HSE06@PBE predicts that Mg3ZnO4 in Pm-3m (+2% biaxial strain in the (001) plane, other dimensions held) has a theoretical E$_{gap}$ of 3.68 eV.
r²SCAN predicts that LaSi2 in P4132 (on the lattice of SrSi2) has a near-Fermi-level density of states (DOS, window half-width ≈ 0.4 eV) of 0.713 states/eV per atom, an elastic stiffness constant C$_{11}$ of -64.14 GPa, an elastic stiffness constant C$_{12}$ of 130.9 GPa and an elastic stiffness constant C$_{44}$ of 14.08 GPa.
r²SCAN predicts that the scandium lead tantalum oxide ScPb$_2$TaO$_6$ in Pmm2 has a cell volume per atom of 13.8 Å3/atom.
rev-vdW-DF2 gives ordered GeS$_{0.25}$Se$_{0.5}$Te$_{0.25}$ in Pm (-0.75% [010] uniaxial strain) (remark: doubtful: the k-points may have missed a band edge, or a crossing of bands) an average electron effective mass of 0.28 m₀.
DFT-LDA predicts that NiAs-type chromium antimonide (7.5 GPa) (remark: doubtful) has an avg. Fermi velocity v$_F$ of 3.094 10⁵ m/s.
GGA-PBEsol predicts that the barium strontium zirconium oxide Ba$_2$SrZr$_3$O$_9$ in Pmm2 has a theoretical smallest valence-to-conduction band gap at the same k-point of 3.435 eV.
DFT-LDA gives VZrS2Te2 in P-6m2 (on the lattice of WZrS2Te2) a near-Fermi-level density of states (DOS, window half-width ≈ 0.2 eV) of 0.932 states/eV per atom and a largest single-site spin moment (m$_{max}$) of 0.000 μB.
CHGNet 0.3.0 (machine-learned potential) predicts that the lithium vanadium niobium oxide Li$_2$VNbO$_6$ in R$\bar{3}$ (remark: without LO-TO splitting) has an ω$_{max}$(Γ) of 777 cm-1.
GGA-PBEsol gives YNaOS in Pmm2 (remark: without LO-TO splitting) an ω$_{max}$(Γ) of 437 cm-1.
PET-OMat-S (machine-learned potential) gives Hg$_2$AsF in P$\bar{6}$m2 ((0001) biaxial strain, ε = -0.75%) a ΔE vs. the undeformed cell of 0.870 meV atom⁻¹ and a ⟨σ$_∥$⟩ (tension positive) of -0.805 GPa.
DFT-LDA gives the cesium bismuth fluoride CsBiF$_4$ in R$\bar{3}$m a bulk modulus K of 62 GPa.
WC gives a 2D form of ordered Ge$_{0.5}$Sn$_{0.5}$Se$_2$ an electron affinity (EA) of 5.64 eV.
DFT-LDA gives GaN (gallium nitride) in P$\bar{6}$m2 (remark: doubtful: it relaxed to a cell whose proportions differ from the given one's by over 8%; without LO-TO splitting) an ω$_{max}$(Γ) of 785 cm-1. As measured, GaN (F-43m) has a highest zone-centre phonon of 552 cm⁻¹.
SCAN predicts that the yttrium iridium silicide YIr$_2$Si$_2$ in I4/mmm has a near-Fermi-level density of states (DOS, window half-width ≈ 0.2 eV) of 0.297 states/eV per atom.
PET-OMAD-S (machine-learned potential) gives cubic potassium antimonide in Fm$\bar{3}$m (3 GPa) (remark: without LO-TO splitting) an ω$_{max}$(Γ) of 140 cm-1.
GGA-PBE gives ordered Ge$_{1.5}$Si$_{1.5}$N$_4$ in P$\bar{6}$ a theoretical smallest valence-to-conduction band gap at the same k-point of 2.909 eV.
DFT-LDA gives ordered Ge$_{0.25}$Si$_{0.75}$ in P3m1 ((0001) biaxial strain, ε = +3%) a theoretical E$_{gap}$ of 0.18 eV.
GGA-PBE predicts that NiSi2 in Fm-3m (at 1.5 GPa) has a cell parameter a of 5.426 Å, a theoretical density of 4.776 g/cm^3, an average nearest-neighbour interatomic distance of 2.350 Å, a smallest first-neighbour distance of silicon of 2.350 Å, a maximum distance from Si to its first-shell neighbors of 2.350 Å and a volume strain ε$_V$ of -1.024 %. In the lab, NiSi2 (Fm-3m) at ambient pressure shows a density of 4.83 g/cm³. In the lab, NiSi2 (cubic, Fm-3m) at ambient pressure shows a = 5.416 Å.
GGA-PBEsol gives ordered AlP$_{0.25}$Sb$_{0.75}$ in Pmm2 ((001) biaxial strain, ε = -1%) a maximum distance from Sb to its first-shell neighbors of 2.682 Å and a lattice strain perpendicular to the (001) planes of 1.019 %.
GGA-PBEsol predicts that the Ni-Ag-Sn compound Ni$_4$Ag$_5$Sn$_3$ in P3m1 has a theoretical density of 10.03 g/cm^3, an average nearest-neighbour interatomic distance of 2.621 Å, a cell parameter a of 4.418 Å, a unit cell dimension c of 11.07 Å and a mean first-shell distance at the Ag site of 2.887 Å.
optB88-vdW gives ordered Ta$_{0.25}$Nb$_{0.75}$S$_2$ in P$\bar{6}$m2 a ΔH$_f$ of -1.27 eV per atom.
GGA-PBE predicts that ordered Mg$_{0.75}$Cd$_{0.25}$O in C2/m has a ⟨d$_{NN}$⟩ (Cd site, 6-fold coordination) of 2.318 Å.
SCAN gives the tin silicide Sn$_7$Si$_5$ in P3m1 (remark: doubtful: it includes the strain energy of another functional's geometry) a ΔH$_f$ of 0.24 eV per atom.
GGA-PBEsol gives SnCSi$_2$O$_8$ in P3m1 (1.5 GPa) a volume strain ε$_V$ of -1.053 %.
TPSS predicts that the hafnium titanium nitride HfTi$_5$N$_6$ in C2/m has a near-Fermi-level density of states (DOS, window half-width ≈ 0.4 eV) of 0.396 states/eV per atom.
PET-OMAD-S (machine-learned potential) gives the Au-Ag-Pd-In compound Au$_2$Ag$_3$Pd$_3$In$_2$ in Pm (ordered, space group Pm, 42% unlike pairs) a cell volume per atom of 16.9 Å3/atom.
PET-OMat-S (machine-learned potential) gives ordered VTa$_{0.5}$Nb$_{0.5}$O$_4$ in C2/m ((100) biaxial strain, ε = +1.5%) a cell volume per atom of 11.7 Å3/atom.
r²SCAN gives the barium silver tin sulfide BaAg$_2$SnS$_4$ in I222 ((001) biaxial strain, ε = +1%) a cell volume per atom of 25.6 Å3/atom. In experiments on unstrained BaAg2SnS4 (I222), the volume is 24.78 Å³/atom (diffraction).
r²SCAN+SOC predicts that ZrSi$_4$Ge$_5$ in I$\bar{4}$m2 (remark: doubtful: it includes the strain energy of another functional's geometry) has a ΔH$_f$ of 0.13 eV per atom.
r²SCAN gives MgCdSn2O6 in R3 (+4.5% uniaxial strain along [0001]) a mean transverse strain ε$_{trans}$ of -0.846 %.
PET-OMat-S (machine-learned potential) predicts that SnKAsCl$_2$ in P$\bar{6}$m2 has a bulk modulus K of 17 GPa.
GGA-PBEsol gives the hafnium tantalum niobium carbide Hf$_2$TaNb$_2$C$_5$ in C2/m (+1.12% [100]/[010] shear strain) a near-Fermi-level density of states (DOS, window half-width ≈ 0.2 eV) of 0.309 states/eV per atom, a ΔE vs. the undeformed cell of 1.138 meV atom⁻¹ and a shear stress component of 2.875 GPa.